| Crystal | Case | experiment | Method | Volume [Å³/atom] |
|---|---|---|---|---|
| rock salt titanium mononitride | under an applied pressure of 4.5 GPa | TiN (Fm-3m) at ambient pressure: volume 9.51 Å³/atom (diffraction) | PBE | 9 |